[DD-RSH-CAM] beta-InSe: theoretical maximum gap around the Fermi energy = 1.527 eV, theoretical HOMO-LUMO energy gap ΔEHL = 1.527 eV [experimental value: band gap = 1.27 eV (300 K, optical absorption)]